Computed values

Pb1 Sn1 Ti6 (Pm3̄), superlattice, 1/1 stacking
functional: HSE03
calculated band gap: 0.00 eV

rutile TiO2 (P42/mnm)
functional: GGA-PBEsol
onset of strong absorption (10 per μm): 2.670 eV
extinction coefficient at 589 nm: 0.007
refractive index at 193 nm: 2.113
experiment: refractive index 2.616 (rutile, at 589 nm, lower of two principal indices)

Cl1 Eu1 F1 (P4/nmm)
functional: HSE
largest spin moment on one atom: 6.725 μB

Mo1 Nb1 S4 (R3̄m), superlattice, 2/2 stacking
functional: r²SCAN-L
remark: doubtful: it includes the strain energy of another functional's geometry
formation energy: -0.92 eV per atom

LaGdTa2O8 (P2), 1 + 1 superlattice
functional: HSE
calculated band gap: 5.50 eV

Al1 Ga1 Ni3 Ta1 (Pmmm), superlattice, 2/2 stacking
functional: r²SCAN
density: 10.01 g/cm³
mean distance to the nearest neighbour: 2.491 Å
lattice constant a: 2.904 Å
lattice constant b: 9.264 Å
lattice constant c: 11.20 Å
mean distance from Al to its 8 nearest neighbours: 2.462 Å

Ba2 O6 Pb1 Sn1 (P4/mmm), superlattice, 2/2 stacking
functional: SevenNet-l3i5 (machine-learned potential)
volume: 15.6 Å³ per atom

S5 Se2 Sn4 Te1 (P3m1)
functional: BEEF-vdW
calculated band gap: 0.00 eV

BaSrCu2Ge4 (Amm2), 1 + 1 superlattice
functional: r²SCAN
volume: 21.7 Å³ per atom

Ac1 Cl1 H1 I1 (R3m)
functional: r²SCAN+D3(BJ)
hole mass (harmonic mean over directions): 1.750 m_e

Ba2 Bi1 H2 Mg2 Sb1 (P4mm), superlattice, 1/1 stacking
functional: r²SCAN
hole mass (harmonic mean over directions): 0.365 m_e

Al1 Ga1 Sn4 Y4 (Pmmn), superlattice, 2/2 stacking
functional: GGA-PBEsol
density of states within about 0.4 eV of the Fermi level: 0.498 states/eV per atom

S1 Se1 Zn2 (P4/mmm), superlattice, 3/3 stacking
functional: LDA
volume: 17.0 Å³ per atom

As1 Cu2 P1 Zr8 (P422), superlattice, 1/1 stacking
functional: r²SCAN
formation energy: -0.58 eV per atom

Na1 O3 Ta1 (R3c)
functional: SevenNet-l3i5 (machine-learned potential)
formation energy: -2.65 eV per atom
experiment: Na1 O3 Ta1 (orthorhombic perovskite, Pnma): formation enthalpy -1378 kJ/mol (powder, 298 K, oxide melt solution calorimetry with thermochemical cycle)

In1 P1 (P4₂/mnm)
functional: GGA-PBEsol
volume: 26.8 Å³ per atom
experiment: In1 P1 (F-43m): volume 25.41 Å³/atom (diffraction)

Ga1 In1 La1 Pd2 Sc1 (P2/c), superlattice, 2/2 stacking
functional: r²SCAN
volume: 21.3 Å³ per atom

Bi1 Sb1 Ta2 Zr4 (P4/mmm), superlattice, 2/2 stacking
functional: PET-MAD-S 1.6 (machine-learned potential)
formation energy: -0.28 eV per atom

Nb3 Ta3 Zn2 (R3̄), superlattice, 2/2 stacking
functional: SevenNet-0 (machine-learned potential)
volume: 17.2 Å³ per atom

As2 La1 O2 Y1 Zn2 (P4mm), superlattice, 1/1 stacking
functional: r²SCAN+rVV10
formation energy: -2.10 eV per atom

Al1 Cu2 In1 S2 Se1 Te1 (P1), superlattice, 1/1 stacking
functional: GGA-PBEsol
formation energy: -0.50 eV per atom

Co2 Fe1 Mn1 Si2 (P2₁/c), superlattice, 2/2 stacking
functional: HSE
remark: doubtful: the cell isn't fully relaxed
calculated band gap: 0.00 eV

Mo2IrCo (I4/mmm)
functional: N12
formation energy: -0.15 eV per atom

Ba1 S6 Sr1 (Pc), superlattice, 2/2 stacking
functional: HSE
mean distance from Ba to its 9 nearest neighbours: 3.301 Å